Simulation summary

At the WC level, YAlO3 (R-3, rhombohedral) shows a calculated energy gap of 4.76 eV.

At the MACE-MPA-0 (machine-learned potential) level, In3Ga5As8 (P3m1, trigonal) shows a volume of 26.1 Å³ per atom.

According to MACE-MPA-0 (machine-learned potential), MgZn (R-3m, rhombohedral) has a softest optical mode frequency at q = 0 (negative if unstable) of 70.05 cm-1.

According to HISS, Bi4AsPSe3S (Cm) has a mh* (harmonic average over directions) of 0.260 m_0.

According to DFT-PBEsol, NiBiTe (Pmn21) has a formation energy from the elements of -0.19 eV per atom.

At the HSE06+D3 level, P2SSe2 (R-3m, rhombohedral) (at the lattice parameters of As2SSe2) shows a calculated lowest direct bandgap of 0.933 eV.

At the DFT-r2SCAN level, NbAu (Cmme) shows an electrical resistivity at 300 K of 15.5 μΩ cm.

According to DFT-HSE06, Ru3ZrC (Pm-3m, cubic) has a DOS within ~0.2 eV of EF of 0.203 states/eV per atom.

According to PET-OMat-S (machine-learned potential), GaIn4BAs6 (C222, orthorhombic) has a compression modulus of 56 GPa.

At the MACE-MPA-0 (machine-learned potential) level, Hg4S2SeTe (Cm, monoclinic) shows a G_VRH of 12.37 GPa, an aggregate Young's modulus Y (VRH) of 33.63 GPa, a Voigt-Reuss-Hill Poisson ratio ν_VRH of 0.359, a longitudinal sound velocity vl (polycrystalline) of 2.778 km s⁻¹, an aggregate shear-wave velocity VS of 1.303 km s⁻¹ and an elastic Debye temperature θD of 139.7 K.

According to DFT-r2SCAN, GaSb-I (4.5 GPa) (remark: without LO-TO splitting) has an ω_max(Γ) of 245 cm-1. In experiments on GaSb (F-43m), the highest zone-centre phonon is 226 cm⁻¹ (by Raman scattering, on a bulk sample).

At the DFT-PBEsol level, W3Rh5 (Amm2) (at 4.5 GPa) (remark: without LO-TO splitting) shows an ω_max(Γ) of 256 cm-1.

According to DFT-r2SCAN, HgSnSrO2Br2 (Cm, monoclinic) has an effective mass of electrons of 0.86 m_0.

At the DFT-PBEsol level, Zn2Hg2MgO5 (R3m, rhombohedral) shows a volume of 13.7 Å³ per atom.

At the TM level, CuNi3 (I4/mmm, tetragonal) shows a magnetic moment per atom of 0.42 μ_B/atom.

At the MACE-MPA-0 (machine-learned potential) level, hexagonal FeGe (+1.5% (10-10) biaxial strain) (remark: without LO-TO splitting) shows an ω_max(Γ) of 309 cm-1. When unstrained FeGe (cubic B20, P213) is measured, the highest zone-centre phonon is 290 cm⁻¹ (single crystal, far-infrared reflectivity).